Simulation summary

PBE predicts that a (11-20)-oriented surface of rhombohedral C3Si in R3m (8.5 Å thin film) has a surface energy σ of 1.96 J m⁻².
PBEsol gives triclinic Fe2SbAsS2 in P-1 an enthalpy of formation of -0.53 eV per atom.
PBE predicts that a neutral B-on-Co antisite (14-fold site) in Ti3Co20B6 in Fm-3m (29-atom cell) (remark: doubtful) has a total spin moment per cell of 15.04 Bohr magnetons.
LDA predicts that monoclinic MnSSe in P2/m has a volume per atom of 17.0 Å^3/atom.
r2SCAN gives Cd4SSe3 in P3m1 an a of 4.298 Å and a c of 14.02 Å.
MACE-MPA-0 (machine-learned potential) predicts that a neutral Zn-on-Ge antisite (site 2 of 2) in MgZnGe2O6 in R3 (40-atom cell, from the pure elements) has a formation energy E_f of 3.58 eV.
PET-OMAD-S (machine-learned potential) predicts that an As-for-Si substitution in B20 ruthenium monosilicide (1 out of 16) has a substitutional energy of 1.14 eV.
SevenNet-0 (machine-learned potential) gives a neutral Ge antisite on the Si site (site 3 of 3) in rhombohedral Si3Ge7 in R3m (40-atom supercell, Si-rich conditions) a formation energy E_f of 0.02 eV.
r2SCAN gives a sheet of 2H-stannic sulfide in P-3m1 (layer count 4) a VBM depth below vacuum of 6.92 eV. Experiment gives SnS2 (P-3m1) an ionisation energy of 6.44 eV (single crystal, 300 K, slight surface contamination, possible band bending, XPS).
PW91 gives a (001)-oriented surface of B1 zirconium(III) nitride (9.1 Å thin film) a mean density of states in a window of roughly ±0.2 eV centred on EF of 0.422 states/eV per atom.
optB88-vdW predicts that a Ga-for-Sn substitution in trigonal SnSi2Ge3 in P3m1 (1 out of 4) (remark: doubtful: it includes the strain energy of another functional's geometry) has a substitutional energy of -0.24 eV.
PBE gives a (0001)-oriented surface of trigonal tellurium (9.9 Å thin film) a surface energy σ of 0.33 J m⁻².
PBE gives a Cl-for-Se substitution in a sheet of Ga2SeS (1 out of 8) (remark: doubtful: the k-mesh, or the interpolation on it, may be too coarse) an a of 3.741 Å, a b-axis lattice constant of 6.529 Å, a doped-site bond distance d_avg, averaged over the 3 nearest neighbours of 2.570 Å and a relative variation of the area per atom of 1.352 %.
GLLB-SC predicts that a sheet of monoclinic W2SSe3 in P2_1/m (1-layer) has an electron band mass of 0.40 m₀.
LDA predicts that ilmenite-type MgGeO3 in R-3 has a volume per atom of 9.5 Å^3/atom. As measured, it has a volume of 9.67 Å³/atom (diffraction).
PBEsol predicts that a (11-20)-oriented surface of rhombohedral AgCrSeTe in R3m (6.5 Å thin film) has a mean distance to the closest neighbouring atom of 2.440 Å, a z_max − z_min of the slab's atomic positions of 5.052 Å and a shortest nearest-neighbor distance of 2.312 Å.